First-principles data

[WC] Y4PSe3 (Pm-3m): calculated band gap E_g = 0.00 eV
[vdW-DF-cx] GeBi2Se2Te2 (R-3m) (remark: doubtful: the gap is so narrow that the bands may be crossed or inverted): calculated band gap E_g = 0.03 eV
[vdW-DF2] GaGe2SbTe5 (P3m1): calculated band gap E_g = 0.00 eV
[DFT (PBE)] FeAs2 (Pnnm): calculated band gap E_g = 0.28 eV; vs measured: band gap 0.2 eV (marcasite, single crystal, electrical resistivity)
[r2SCAN+rVV10] Ga3B3N4P2 (P3m1), at 1.5 GPa: calculated band gap E_g = 0.00 eV
[DFT (PBE)] Fe7Co (C2/m), under uniaxial strain of +3% in the [001] direction, other dimensions fixed: calculated band gap E_g = 0.00 eV
[r2SCAN+rVV10] AlSbTe3 (R3m): calculated band gap E_g = 0.00 eV
[GW (G₀W₀@PBEsol)] rock-salt SrTe (Fm-3m): calculated band gap E_g = 2.70 eV; vs measured: smallest direct gap 3.6 eV (optical spectroscopy)